Computed values

monoclinic Ta4W3 [Cm, No. 8], (010) face, 6.4 Å thick film
functional: HSEsol
calculated band gap: 0.00 eV

Mn4GaAl, (100)-oriented slab, thickness ≈ 8 Å, indexed as {110} in the underlying tetragonal cell, Cd substituted for the outermost Al
functional: DFT (PBEsol)
remark: doubtful
calculated band gap: 0.00 eV

monoclinic Sb4S2SeTe3 [Cm, No. 8], two-dimensional (2D) nanosheet, 2 monolayers
functional: HSE06+D3(BJ)
calculated band gap: 0.48 eV

cubic LaYNiCu [F-43m, No. 216]
functional: DFT (LDA)
calculated band gap: 0.00 eV

GaAl5 [P-6m2]
functional: optB88-vdW
calculated band gap: 0.00 eV

trigonal La3In2Ga [P-3m1, No. 164], (10-10) face, 14.1 Å thick film
functional: r²SCAN+SOC
calculated band gap: 0.00 eV

tetragonal MgAg2GeSe4 [I-4, No. 82], (100) face, 8.9 Å thick film
functional: HISS
calculated band gap: 2.38 eV

orthorhombic AgPSe [Pnma, No. 62], (100) face, 6.1 Å thick film
functional: r²SCAN+SOC
calculated band gap: 0.00 eV

tetragonal ScZrN2 [P4/mmm, No. 123], (110) face, 6.8 Å thick film
functional: hybrid DFT (HSE06)
calculated band gap: 0.00 eV

trigonal SrCaZn2Si2 [P-3m1, No. 164]
functional: DFT (PBEsol)
calculated band gap: 0.00 eV

rhombohedral Bi2AsSe [R-3m, No. 166], (10-10) face, 10.6 Å thick film
functional: hybrid DFT (HSE06)
calculated band gap: 0.00 eV

orthorhombic Au8Ag3Ga2 [Cmmm, No. 65], (110) face, 7.0 Å thick film
functional: hybrid DFT (HSE06)
calculated band gap: 0.00 eV

tetragonal Ti5Ru4Rh [P4/mmm, No. 123]
functional: r²SCAN+rVV10
calculated band gap: 0.00 eV

orthorhombic MgZn3S2Se2 [Pmm2, No. 25]
functional: DD-r²SCANH+SOC
calculated band gap: 3.37 eV

tetragonal Au2Cu2Sn [P4/mbm, No. 127], (100) face, 3.5 Å thick film
functional: hybrid DFT (HSE06)
calculated band gap: 0.00 eV

monoclinic Ba4Ag2N [P21/m, No. 11], (010) face, 3.8 Å thick film
functional: DFT (PBEsol)
calculated band gap: 0.00 eV

triclinic ZrTiSi4 [P-1, No. 2]
functional: HSEsol
calculated band gap: 0.00 eV

orthorhombic InAlBSb3 [Imm2, No. 44], (010) face, 6.2 Å thick film
functional: HISS
calculated band gap: 0.00 eV

triclinic V4O2H7F [P1, No. 1]
functional: DFT (r2SCAN)
calculated band gap: 0.71 eV

tetragonal MnCo4Ga5 [P4/mmm, No. 123]
functional: hybrid DFT (HSE06)
calculated band gap: 0.00 eV

cubic Cs2KCrBr6 [Fm-3m, No. 225]
functional: HSE12
calculated band gap: 3.38 eV

rhombohedral ScGaN2 [R-3m, No. 166], (10-10) face, 5.4 Å thick film
functional: hybrid DFT (HSE06)
calculated band gap: 1.82 eV

tetragonal MgAu7Al2 [I4/mmm, No. 139], (110) face, 6.4 Å thick film
functional: hybrid DFT (HSE06)
calculated band gap: 0.00 eV

InGaSb2 [I-42d], (110) surface, 13.4 Å film
functional: MS-PBEl
calculated band gap: 0.58 eV
measured: bulk Ga0.5In0.5Sb (alloy, F-43m): band gap = 0.43 eV

Al8P5As3 [Pm]
functional: LC-ωPBE
calculated band gap: 6.34 eV

tetragonal CaSc4Ga5 [P4/mmm, No. 123], (110) face, 4.8 Å thick film
functional: hybrid DFT (HSE06)
calculated band gap: 0.00 eV

tetragonal Sc3RuAg2 [P4/mmm, No. 123], (110) face, 9.2 Å thick film
functional: hybrid DFT (HSE06)
calculated band gap: 0.00 eV

cubic NbSeI [F-43m, No. 216]
functional: hybrid DFT (HSE06)
remark: doubtful: the cell's symmetry or starting geometry may have kept it from a lower structure
calculated band gap: 0.00 eV

KCuO2, (100) film, about 9 Å thick
functional: hybrid DFT (HSE06)
calculated band gap: 2.47 eV

rhombohedral RbK4CuSb2 [R-3m, No. 166], (10-10) face, 8.5 Å thick film
functional: hybrid DFT (HSE06)
calculated band gap: 0.00 eV

MnS2 [P63mc], sheet, 4 layers
functional: MS1
remark: doubtful: so small a gap may close between the k-points
calculated band gap: 0.10 eV
measured: bulk MnS2 (Pa-3): band gap = 2.0 eV (approximate value quoted from Zhou et al.)

monoclinic Ni2CuS6 [C2/m, No. 12]
functional: r²SCAN+D3(BJ)
calculated band gap: 0.00 eV